Ta6Mo intermetallic (I4/mmm), P = 3 GPa by PET-OMAD-S (machine-learned potential) -> volume 17 Å³ per atom
LiLaPd intermetallic (P-62m) by DFT (r2SCAN) -> volume 23 Å³ per atom
Fe4PdAl5 (P4/mmm) by PET-OMat-S (machine-learned potential) -> volume 12 Å³ per atom
alpha-quartz GeO2, uniaxial [1-100] strain of +1.5% by DFT (PBEsol) -> volume 14 Å³ per atom; vs measured: unstrained GeO2 (P3221): volume = 13.53 Å³/atom (diffraction)
B1 NpTe by DFT (r2SCAN) -> volume 31 Å³ per atom
pyrite-type PtN2, ε_biax = +0.8% in the (001) plane by DFT (PBEsol) -> volume 9 Å³ per atom
TaW2Co (Fm-3m) by BEEF-vdW (remark: not the ground state) -> volume 16 Å³ per atom
MgV2O2F8 (C2/m), -1% biaxial strain in the (001) plane by PET-OMAD-S+D3(BJ) (machine-learned potential) -> volume 14 Å³ per atom
MoFeIr2 (P4/mmm), +1.2% uniaxial strain along [001] by r²SCAN+SOC -> volume 14 Å³ per atom
C10H6Br6N2O2 (P-1) by SevenNet-0+D3(BJ) (machine-learned potential) (remark: doubtful: it relaxed to a cell whose proportions differ from the given one's by over 8%) -> volume 15 Å³ per atom
Hf3VCo2Ge3 (Amm2) by DFT (PBEsol) -> volume 15 Å³ per atom
CsScH2P2O8 (P2_1/c), uniaxial [100] strain of +3% by MACE-MPA-0 (machine-learned potential) -> volume 14 Å³ per atom; vs measured: unstrained CsScH2P2O8 (P21/c): volume = 12.88 Å³/atom (295 K, diffraction)
ytterbium chloride YbCl2 (Pnnm) by DFT (r2SCAN) -> volume 27 Å³ per atom; vs measured: YbCl2 (Pbca): volume = 25.61 Å³/atom (diffraction)
mercury sulfide HgS (P3m1) by r²SCAN+SOC -> volume 26 Å³ per atom; vs measured: HgS (F-43m): volume = 25.05 Å³/atom (diffraction)
Pb5Mg2Se2Te5 (R3m), ε_biax = +1% in the (0001) plane by DFT (r2SCAN) -> volume 31 Å³ per atom
YFe2GeP (I4mm), uniaxial [110] strain of -1.2% by MACE-MPA-0 (machine-learned potential) -> volume 15 Å³ per atom
BaCa2GaO4F (I4/mcm) by hybrid DFT (HSE06) -> volume 14 Å³ per atom
vanadium chromium germanide V6CrGe (Pm-3), uniaxial [001] strain of -1.2% by DFT (r2SCAN) -> volume 13 Å³ per atom
Sc2ZnAl (P4/mmm) by DFT (r2SCAN) -> volume 19 Å³ per atom
CdGaSbS (R3m), ε_biax = -1.5% in the (11-20) plane by DFT (PBEsol) -> volume 26 Å³ per atom
lanthanum ruthenium germanide La3Ru2Ge3 (C2/m) by hybrid DFT (HSE06) -> volume 24 Å³ per atom
indium bismuth sulfide InBiS2 (R-3m) by MACE-MPA-0 (machine-learned potential) -> volume 26 Å³ per atom
NdSiO (C2/m) by DFT (PBEsol) (remark: not the ground state) -> volume 18 Å³ per atom
Cd3Zn3Se5Te (P3m1) by PET-MAD-S 1.6 (machine-learned potential) -> volume 27 Å³ per atom
H8NC3Cl (P2_1/c), uniaxial [010] strain of +1.2% by DFT (PBEsol) -> volume 9 Å³ per atom; vs measured: unstrained H8NC3Cl (P21/c): volume = 9.43 Å³/atom (293 K, diffraction)
4H-Ag by revTPSS -> volume 17 Å³ per atom; vs measured: volume = 18.04 Å³/atom (diffraction)
barium hafnium manganese oxide Ba3HfMn2O9 (P-3m1) by DFT (PBEsol) -> volume 12 Å³ per atom
yttrium gallium aluminum silicide Y2GaAl4Si (Amm2) by DFT (r2SCAN) -> volume 19 Å³ per atom
WRuCu intermetallic (I4mm) by DFT (r2SCAN) -> volume 14 Å³ per atom
Cu8Al intermetallic (I4/mmm) by rMS-RPBEl -> volume 12 Å³ per atom
Cs2AgAuS2 (Ama2) by DFT (PBEsol) -> volume 28 Å³ per atom
Pd9Ni2Au intermetallic (P4/mmm) by EAM (force field) -> volume 14 Å³ per atom